DFT results

IrCu in P-6m2 (+0.75% biaxial strain in the (0001) plane) was studied in PBEsol, where its a-axis lattice constant equals 2.674 Å, its lattice parameter c equals 4.250 Å, its density equals 16.14 g cm⁻³, its average distance from each atom to its closest neighbor equals 2.627 Å, its shortest center-to-vertex distance in the Cu coordination polyhedron equals 2.627 Å and its first-shell Cu bond distance (max.) equals 2.674 Å. Mg2BiCl in R3m was studied in r2SCAN (remark: doubtful: it includes the strain energy of another functional's geometry), where its formation enthalpy equals -0.69 eV per atom. AlGeSiO6 in P2 was studied in PBEsol (remark: doubtful: it includes the strain energy of another functional's geometry), where its formation enthalpy equals -2.07 eV per atom. Within PBEsol, rock-salt aluminium nitride (remark: without LO-TO splitting) is found to have a maximum zone-center phonon frequency (no LO-TO splitting) of 467 1/cm. When AlN (F-43m) is measured, the highest zone-centre phonon is 646 cm⁻¹ (film, infrared spectroscopic ellipsometry). AlPN2 in C2/m was studied in LDA, where its lowest zone-center optical phonon frequency (negative if imaginary) equals 135.5 1/cm. MnGaGe in P4/nmm was studied in PBE, where its calculated bandgap energy equals 0.00 eV. Within PBEsol, NaCl-type rubidium hydride (remark: without LO-TO splitting) is found to have a maximum zone-center phonon frequency (no LO-TO splitting) of 434 1/cm. MnFe2Pt3Ni6 in Pmm2 (+3.6% biaxial strain in the (100) plane, other dimensions held) was studied in MACE-MPA-0 (machine-learned potential), where its strain-induced change in total energy equals 41.39 meV per atom and its mean biaxial stress (tension positive) equals 13.25 GPa. Within PBEsol, scandium orthoaluminate in R3c is found to have a lowest zone-center optical phonon frequency (negative if imaginary) of 235.9 1/cm. lead zirconate titanate 50/50 in Pmm2 (biaxial ε_∥ = -1%, (001) plane) was studied in MACE-MPA-0 (machine-learned potential) (remark: doubtful: it relaxed to a cell whose proportions differ from the given one's by over 8%), where its lowest zone-center optical phonon frequency (negative if imaginary) equals 38.45 1/cm. CSi7 in R3m was studied in PET-OMat-S (machine-learned potential), where its atomic volume equals 17.8 Å³ per atom. C49-titanium disilicide (uniaxial [010] strain of -3%) was studied in PBE, where its first-shell Ti bond distance (max.) equals 2.787 Å and its strain averaged over the two transverse directions equals 0.508 %. Within PBE, FeCoN2 in P-4m2 (biaxial ε_∥ = +0.8%, (001) plane) is found to have an atomic volume of 9.6 Å³ per atom. Within PBE, fluorite-type magnesium difluoride is found to have a m_e* of 0.49 mₑ. Within MACE-MPA-0 (machine-learned potential), Ge2Bi2SeTe4 in Cm is found to have a lowest zone-center optical phonon frequency (negative if imaginary) of -120.5 1/cm. PdPtRb4F12 in R-3m was studied in SCAN, where its calculated min. direct gap equals 2.067 eV.